DFT results

Formula, Space group, Case, Functional, Remark, Result, lab value
tetragonal ditantalum boride, "I4/mcm, tetragonal", -, r2SCAN meta-GGA, -, lattice constant a 5.784 Å; lattice constant c 4.869 Å; density 15.20 g/cm³; mean distance to the nearest neighbour 2.462 Å, "a = 5.78 Å (tetragonal), density 15.24 g/cm³ (X-ray density)"
rhombohedral FeCo2Ni2, "R3m, rhombohedral", -, GGA-PBEsol, -, density of states within about 0.2 eV of the Fermi level 1.171 states/eV per atom; spin polarisation near the Fermi level -62.41 %; largest spin moment on one atom 2.314 μB, -
ReMoS4, -, sheet, rSCAN, -, calculated band gap 0.00 eV, -
trigonal Se, P3121, -, vdW-DF2, without LO-TO splitting, highest zone-center phonon 189 cm-1, "highest zone-centre phonon 233 cm⁻¹ (trigonal, vibrational spectroscopy)"
monoclinic scandium dioxide, "C2/m, monoclinic", +2.4% (001) biaxial strain, r2SCAN meta-GGA, -, "hole mass (harmonic mean over directions) 1.629 m_e; mean in-plane stress, positive in tension 6.649 GPa", -
Pt5NiPdSi2, I-4m2, +0.5% biaxial strain in the (001) plane, r2SCAN meta-GGA, -, "density of states within about 0.2 eV of the Fermi level 0.637 states/eV per atom; energy relative to the unstrained cell 0.572 meV/atom; mean in-plane stress, positive in tension 1.023 GPa", -
tetragonal MgScIn6, "P4/mmm, tetragonal", -, HSE06 hybrid DFT, doubtful: it includes the strain energy of another functional's geometry, formation energy -0.19 eV/atom, -
orthorhombic Sr3LiPd3, "Cmcm, orthorhombic", -, HSE06 hybrid DFT, -, volume 25.8 Å³/atom, -
InGaO3, P61, -, HSE06 hybrid DFT, -, volume 16.0 Å³/atom, InGaO3 (P63/mmc): volume 11.42 Å³/atom (diffraction)
L10 FeNi, -, "ε = +2.4% along [001], all other strain components zero", r2SCAN meta-GGA, -, magnetic moment 1.72 μB/atom, "unstrained Fe0.5Ni0.5 (alloy, Fm-3m): saturation moment per atom 1.69 μB (experimental value quoted from Swartzendruber et al.)"
rhombohedral Be2Zn3Se5, "R3m, rhombohedral", -, PET-MAD-S 1.6+D3(BJ) (machine-learned potential), -, volume 20.2 Å³/atom, -
rhombohedral TlInF6, "R-3, rhombohedral", fixed TlGaF6 cell, r2SCAN meta-GGA, -, electron effective mass 0.51 m_e, -
antiperovskite Li3SeH, -, -, MS2, -, volume 12.0 Å³/atom, -
SrPb2Te3, P-3m1, on the lattice of SrSn2Te3, rVV10+SOC, -, elastic Debye temperature 181.8 K, -
Ge3Sn4C5, P3m1, -, HSE06 hybrid DFT, doubtful: it includes the strain energy of another functional's geometry, formation energy 0.91 eV/atom, -
orthorhombic ordered Ti0.75Hf0.25C, "Cmmm, orthorhombic", -, GFN1-xTB (tight binding), without LO-TO splitting, highest zone-center phonon 664 cm-1, -